TaWV2S8 in Pmm2, +0.8% isotropic strain within the (010) plane by TM → calculated E_gap 0.00 eV
Au3Cu in Pm-3m, -4.5% uniaxial strain along [111] by r²SCAN → calculated E_gap 0.00 eV; vs observed: unstrained Au3Cu (ordered L1_2, Pm-3m): band gap = 0 eV (metallic, no gap)
IBr in P21/c, at 2 GPa by DD-r²SCANH → calculated E_gap 1.84 eV
ZnMoN2 in P63/mmc, -0.5% biaxial strain in the (0001) plane by HSE → calculated E_gap 0.97 eV
MgTe in P-3m1 by HSE06+D3(BJ) → calculated E_gap 2.70 eV; vs observed: MgTe (phase not stated): band gap = 3.6 eV
Mg2BrI3 in Pm, ε_[010] = +3%, uniaxial by DFT-LDA → calculated E_gap 3.26 eV
CaPt2Sn in P4/mmm by r²SCAN+SOC → calculated E_gap 0.00 eV
Fr2CuAgO4 in Amm2, +3% axial strain along [100] at fixed cross-section by DD-r²SCANH → calculated E_gap 3.82 eV
Cd3ZnS3Te in Pm, +1% isotropic strain within the (010) plane by HSE → calculated E_gap 1.56 eV
orthorhombic SrCuO2, +1.2% shear, axes [010] and [001] by HSE12s → calculated E_gap 0.00 eV; vs observed: unstrained SrCuO2 (Cmcm): band gap = 1.42 eV (single crystal, 300 K, polarized absorption)
zirconium molybdate in C2/c by HISS → calculated E_gap 5.05 eV
TiSiC2 in P-4m2, -1.5% axial strain along [110] at fixed cross-section by HSEsol → calculated E_gap 1.50 eV
Zr2N2Se in P63/mmc, -1% isotropic strain within the (0001) plane by HSE → calculated E_gap 1.13 eV
magnesium orthosilicate in P-3m1, ε_[1-100] = +1.2%, uniaxial by HSE12 → calculated E_gap 7.16 eV; vs observed: unstrained Mg2SiO4 (forsterite, Pnma): band gap = 7.8 eV
V2CuC in R-3m by HSE → calculated E_gap 0.00 eV
SrZn2SnGe in I4mm by HISS → calculated E_gap 0.00 eV
Sr3CaNi4C4 in I-42m by HSE → calculated E_gap 0.00 eV
CsNa2BiBr6 in R3 by HSE → calculated E_gap 4.45 eV
TiTe2 in Fd-3m by HSEsol → calculated E_gap 0.00 eV; vs observed: TiTe2 (P-3m1): band gap = 0 eV (metallic, no gap)
AlAg2InO4 in P-3m1, using the ScAg2InO4 cell parameters by LDA (VWN) → calculated E_gap 0.58 eV
Al5P4As in I-4, at 2 gigapascals by GGA-PBEsol → calculated E_gap 1.37 eV
BaCaSe2 in R-3m, using the BaCaTe2 cell parameters by DFT-LDA → calculated E_gap 1.92 eV
Ba3Zn3AsP2H3 in R3 by PBE0 → calculated E_gap 2.73 eV
Sr2CrTaO6 in I4/m by HSE (remark: not the ground state) → calculated E_gap 3.76 eV